Simulation summary

1. BaAl2O7B2 (R32, rhombohedral): HSE06 clamped-ion dielectric permittivity ε(∞) 2.34, lowest optical phonon frequency ω_opt(Γ) 49 cm^-1, frequency of the highest optical mode at the Γ point (LO–TO splitting included) 1422 cm^-1; vs experiment: electronic permittivity 2.3 (along c, square of the refractive index at the longest measured wavelength)
2. potassium terbium oxide KTbO2 (R-3m, rhombohedral): HSE06 clamped-ion dielectric permittivity ε(∞) 3.24, lowest optical phonon frequency ω_opt(Γ) 97 cm^-1, frequency of the highest optical mode at the Γ point (LO–TO splitting included) 524 cm^-1